Computed values

When L21 InTiPd2 is calculated with optB86b-vdW, the spin moment of Ti is 0.00 μB.
When LaCoGe3 in I4mm is calculated with AM05, the net magnetic moment is 0.00 μB/atom.
We ran MS2 on LiSrAlF6 in P-31c and found that its bulk modulus is 67 GPa.
As measured, In4Ba5Te4S7 (Imm2) has a band gap of 2.13 eV (optical absorption edge). We ran an optimally tuned hybrid with spin-orbit coupling on In4Ba5Te4S7 in Imm2, orthorhombic (geometry from r2SCAN plus rVV10 nonlocal correlation) and found that its computed least direct gap is 2.51 eV.